DFT results

- MnFe<sub>7</sub> (Fm-3m): HSE03 near-Fermi-level density of states (DOS, window half-width ≈ 0.2 eV) 0.537 states/eV per atom, spin polarisation in the vicinity of the Fermi level -51.51 %, largest atomic spin magnetic moment 3.960 μ_B
- La<sub>3</sub>As<sub>2</sub>Te (Immm): r2SCAN ΔE<sub>f</sub> -1.9 eV/atom
- MgZn<sub>3</sub>Se<sub>4</sub> (P3m1), constrained to the MgZn<sub>3</sub>S<sub>4</sub> lattice: GW (G0W0 from r2SCAN) calculated minimum direct band gap 3.550 eV
- Sr2Sc2Si2PN5 (P1): PBEsol (remark: doubtful) m<sub>h</sub>* (harmonic average over directions) 1.533 mₑ
- MnNi<sub>2</sub>Pt<sub>9</sub> (P-3m1): HSE06 (remark: doubtful) atomic volume 15 Å3/atom
- Ga<sub>3</sub>Pt<sub>2</sub> (P-3m1): r2SCAN (remark: without LO-TO splitting) highest-frequency Γ mode without LO–TO splitting 220 cm⁻¹
- BaAuAgSnGe (C2): LDA near-Fermi-level density of states (DOS, window half-width ≈ 0.4 eV) 0.393 states/eV per atom
- BaRh<sub>2</sub>Sb<sub>2</sub> (I4/mmm): LDA calculated bandgap energy 0.0 eV
- TaRh<sub>2</sub>Ga (P4/mmm): SOGGA near-Fermi-level density of states (DOS, window half-width ≈ 0.2 eV) 0.462 states/eV per atom, Fermi velocity averaged over the Fermi surface 6.224 10⁵ m/s
- Sr<sub>2</sub>Cu<sub>2</sub>Ag (Immm): PET-OMAD-S (machine-learned potential) lowest optical phonon frequency at Γ (imaginary shown as negative) 80.44 cm⁻¹
- Ca3SnF2 (Cmcm): WC atomic volume 22 Å3/atom
- chalcopyrite LiInS2 (I-42d): HSE06 calculated bandgap energy 3.3 eV [observed: LiInS2 (orthorhombic wurtzite-type (beta-NaFeO2 type), Pna21): band gap = 3.57 eV (single crystal, 300 K, optical absorption edge)]
- WRuN2 (P3m1): HSE06 (remark: doubtful: it relaxed to a cell whose proportions differ from the given one's by over 8%) incompressibility 301 GPa
- TiCoGe (P-62m), +2.4% biaxial strain in the (0001) plane: BEEF-vdW spin polarisation in the vicinity of the Fermi level 7.54 %, largest atomic spin magnetic moment 0.529 μ_B, E<sub>strain</sub> 7.595 meV per atom, mean biaxial stress (tension positive) 3.619 GPa
- BaHSBr (P6<sub>3</sub>mc): DD-r2SCANH calculated bandgap energy 6.3 eV
- HfV<sub>2</sub>C<sub>2</sub> (R-3m): PET-MAD-S 1.6 (machine-learned potential) atomic volume 12 Å3/atom
- FePt<sub>2</sub>Ni (P4/mmm): optPBE-vdW lowest optical phonon frequency at Γ (imaginary shown as negative) 92.76 cm⁻¹
- FrCsPb<sub>2</sub>F<sub>6</sub> (Fm-3m), -0.8% equibiaxial strain in (111): TASK calculated minimum direct band gap 4.732 eV
- Sc<sub>2</sub>CS (R-3m): PBEsol atomic volume 15 Å3/atom
- YZn<sub>2</sub>SbO<sub>6</sub> (R3): PBEsol CBM effective mass 0.30 mₑ
- Mg3ZnO4 (Pm-3m), +2% biaxial strain in the (001) plane, other dimensions held: revTPSS E<sub>strain</sub> 7.038 meV per atom, mean biaxial stress (tension positive) 6.919 GPa
- AlBN<sub>2</sub> (Pmn2<sub>1</sub>): PET-OMat-S (machine-learned potential) κ<sub>l</sub>,avg (300 K) 52.10 W m⁻¹ K⁻¹, direction-averaged lattice contribution to the thermal conductivity at room temperature with every element isotopically pure 53.08 W m⁻¹ K⁻¹
- TiSi<sub>2</sub>C<sub>3</sub> (P3m1): r2SCAN lowest optical phonon frequency at Γ (imaginary shown as negative) 65.37 cm⁻¹, κ<sub>l</sub>,avg (300 K) 84.04 W m⁻¹ K⁻¹, in-plane (⊥ c) lattice thermal conductivity at room temperature 115.4 W m⁻¹ K⁻¹, direction-averaged lattice contribution to the thermal conductivity at room temperature with every element isotopically pure 93.32 W m⁻¹ K⁻¹
- PtCu (Pmmn): LDA near-Fermi-level density of states (DOS, window half-width ≈ 0.2 eV) 0.843 states/eV per atom, Fermi velocity averaged over the Fermi surface 3.580 10⁵ m/s